Within LDA, TiTe3 [Cmcm] is found to have a lowest zone-center optical phonon frequency (negative if imaginary) of 34.15 cm⁻¹.
Mg2SrH6 [P-31m] was studied in HISS, where its calculated band gap E_g equals 4.47 eV.
HfZrIr2As2 [P-4m2] was studied in BEEF-vdW, where its c44 equals 65.35 GPa, its Poisson's ratio (Voigt–Reuss–Hill average) equals 0.336, its longitudinal wave velocity of the polycrystalline aggregate equals 4.469 km s⁻¹, its transverse wave speed c_T in a polycrystalline solid equals 2.223 km s⁻¹ and its Debye temperature from elastic constants equals 276.0 K.
Within LDA, VZnSe2 [P-4m2] (on the lattice of VMnSe2) is found to have a net magnetization of 0.00 Bohr magnetons per atom.
PbSiC [P-3m1] was studied in HSE12s, where its calculated band gap E_g equals 0.00 eV.
Si2Ge3C [Imm2] (+1% biaxial strain in the (001) plane, other dimensions held) was studied in LDA, where its calculated band gap E_g equals 0.00 eV.
AlZnLa [Imm2] was studied in r²SCAN, where its calculated band gap E_g equals 0.00 eV.
Within PBEsol, ordered Cs0.5Na0.5ZnP [P-3m1] is found to have an electron band mass of 0.41 m_e.
ordered Hf0.5Zr0.5Mo2 [F-43m] was studied in PET-OMat-S (machine-learned potential), where its maximum phonon frequency at Γ (simulation cell) equals 331.3 cm⁻¹.
Within r²SCAN, Ti2Mg2SrO7 [Imm2] (-1% uniaxial strain along [100]) is found to have a calculated direct band gap of 3.444 eV.
Within PBEsol, Rb2CaMgSb2 [P-4m2] is found to have an average volume per atom of 36.2 Å^3/atom.
CrMo2W [F-43m] (-0.75% biaxial strain in the (001) plane) was studied in r²SCAN (remark: without LO-TO splitting), where its highest-frequency Γ mode without LO–TO splitting equals 272 cm⁻¹.
Within MACE-MPA-0 (machine-learned potential), InMn4Nb [F-43m] is found to have a compression modulus of 168 GPa.
Within vdW-DF3-opt1, LaBa3 [P-6m2] is found to have a calculated band gap E_g of 0.00 eV.
Within MACE-MPA-0 (machine-learned potential), Mo3Nb2Ti [Cmm2] is found to have an enthalpy of formation of -0.03 eV atom⁻¹.
Within r²SCAN, SrCaZn [P4/nmm] is found to have a lattice parameter a of 4.960 Å, a c lattice constant of 8.488 Å, a density ρ of 3.071 g/cm3 and a mean nearest-neighbour (NN) spacing of 3.246 Å.
Within r2SCAN+SOC, La2YGa [P4/mmm] is found to have a mean carrier speed at the Fermi energy of 3.186 10⁵ m/s.
CuAl [P6/mmm] (+2.4% uniaxial strain along [1-100], other dimensions held) was studied in HSEsol (remark: doubtful), where its E_strain equals 3.990 meV per atom.
Within PBEsol, ordered Sr2Zn0.5Cd0.5Bi2 [Cm] (+3.6% biaxial strain in the (001) plane) (remark: without LO-TO splitting) is found to have a highest-frequency Γ mode without LO–TO splitting of 154 cm⁻¹.
Within WC, TaCo5 [Cmmm] is found to have a DOS within ~0.2 eV of E_F of 1.073 states/eV per atom, a spin polarization ratio near the Fermi energy of -40.06 % and a largest atomic spin magnetic moment of 1.325 μB.
Within MACE-MPA-0 (machine-learned potential), PbBeN2 [I-42d] is found to have a G_H of 70.43 GPa, a VRH Young's modulus of 183.7 GPa, a c11 of 230.7 GPa, a c12 of 127.1 GPa, a c13 of 123.1 GPa and a c33 of 200.9 GPa.
Within HSE06, RbBr3 (rubidium tribromide) [P-1] is found to have a density ρ of 2.980 g/cm3, a mean nearest-neighbour (NN) spacing of 2.779 Å, a lattice parameter a of 6.993 Å, a b of 7.115 Å, a c lattice constant of 8.515 Å and an average distance from the Rb site to its 8 nearest neighbors of 3.607 Å.
Within PBE0, wurtzite indium(III) antimonide (-0.75% uniaxial strain along [0001]) is found to have a calculated band gap E_g of 1.02 eV. When unstrained InSb (F-43m) is measured, the band gap is 0.16 eV.
Within TASK, ordered AlP0.6As0.4 [Imm2] (at 4 GPa) is found to have a calculated band gap E_g of 2.24 eV.